## monoclinic Cu2Sc2STe3 (No. 5), +1.5% biaxial strain in the (100) plane, other dimensions held
HSE06 results
calculated smallest direct gap: 1.175 eV
energy relative to the unstrained cell: 3.772 meV/atom
mean in-plane stress, positive in tension: 1.630 GPa

## Sr2HfO3F2 (P4/nmm)
PBEsol results
remark: doubtful: the cell is unstable against strain in DFT
elastic constant C11: 154.9 GPa
elastic constant C12: 48.40 GPa
elastic constant C13: 68.68 GPa
elastic constant C33: 110.1 GPa
elastic constant C44: -99.73 GPa

## trigonal HfPt3S6Se2 (No. 156)
r²SCAN+D3(BJ) results
energy of formation: -0.8 eV per atom

## HfNbSiN (R3m)
MACE-MPA-0 (machine-learned potential) results
energy of formation: -0.9 eV per atom

## trigonal scandium indium aluminum nitride ScInAlN3 (No. 156), +1% biaxial strain in the (0001) plane
r2SCAN results
calculated smallest direct gap: 2.750 eV

## triclinic ZnAlGaSe2STe (No. 1)
HSE06 results
calculated smallest direct gap: 2.674 eV
hole mass (harmonic mean over directions): 0.392 m_e
shear modulus (Hill average): 25.06 GPa
Young's modulus (Hill average): 62.41 GPa
Poisson's ratio (Hill average): 0.245
longitudinal speed of sound in a polycrystal: 4.063 km/s

## Be2SnPbP4 (I-4)
PET-OMAD-S (machine-learned potential) results
remark: without LO-TO splitting
top optical phonon: 602 cm⁻¹

## Cd2In2O5 (R3m)
HSE06 results
calculated band gap: 1.6 eV

## orthorhombic FeCo2In2Ga2 intermetallic (No. 69)
r2SCAN results
remark: doubtful
density: 8.322 g/cm³
mean distance to the nearest neighbour: 2.570 Å
lattice constant a: 6.092 Å
lattice constant b: 8.279 Å
lattice constant c: 8.590 Å
mean distance from In to its 6 nearest neighbours: 2.612 Å

## cubic MgLaAuGa intermetallic (No. 216)
r2SCAN results
remark: doubtful
density of states within about 0.2 eV of the Fermi level: 0.426 states/eV per atom

## rhombohedral SnSb2Te4 (No. 166), +2.4% biaxial strain in the (0001) plane
rVV10 results
remark: without LO-TO splitting
top optical phonon: 145 cm⁻¹
experiment: unstrained SnSb2Te4 (R-3m): highest zone-centre phonon 160.9 cm⁻¹ (Raman scattering)

## Ta2ZrAsP2 (Amm2)
PBEsol results
energy of formation: -0.9 eV per atom

## orthorhombic Ta3CN2 (No. 38)
r2SCAN results
density of states within about 0.2 eV of the Fermi level: 0.208 states/eV per atom

## monoclinic rubidium sodium magnesium oxide RbNaMgO2 (No. 15)
HSE06 results
mean electron mass: 0.36 electron masses

## Rb2NaInF6 (I4/m)
PET-MAD-S 1.6 (machine-learned potential) results
remark: doubtful
shear modulus (Hill average): 23.68 GPa
Young's modulus (Hill average): 60.18 GPa
elastic constant C11: 74.15 GPa
elastic constant C12: 33.33 GPa
elastic constant C13: 23.86 GPa
elastic constant C33: 83.28 GPa

## hexagonal iron boride FeB (No. 187)
r2SCAN results
lowest optical phonon at the zone centre (negative if imaginary): 569.1 cm⁻¹

## rhombohedral Cu3VS3Se (No. 160), -0.75% uniaxial strain along [11-20]
AM05+U results
volume: 20 Å³ per atom

## orthorhombic KAlSeTe (No. 24)
HSE06 results
volume: 33 Å³ per atom

## tetragonal tin silicide SnSi5 (No. 119)
HISS results
calculated smallest direct gap: 1.123 eV

## tetragonal tantalum silicide Ta2Si (No. 140), +3% biaxial strain in the (001) plane
PBEsol+SOC results
density of states within about 0.2 eV of the Fermi level: 0.452 states/eV per atom

## tetragonal calcium iridium copper carbide Ca2IrCuC (No. 123)
SOGGA results
remark: without LO-TO splitting
top optical phonon: 873 cm⁻¹

## rhombohedral ordered HgS0.25Se0.75 (No. 160)
r2SCAN results
lowest optical phonon at the zone centre (negative if imaginary): 17.04 cm⁻¹

## Rb2LiIrI6 (P-3m1), at 1 GPa
OFR2 results
volume: 34 Å³ per atom

## tetragonal ordered Sc0.5Al0.5N (No. 123), +3.6% biaxial strain in the (001) plane
HSE06 results
calculated smallest direct gap: 1.894 eV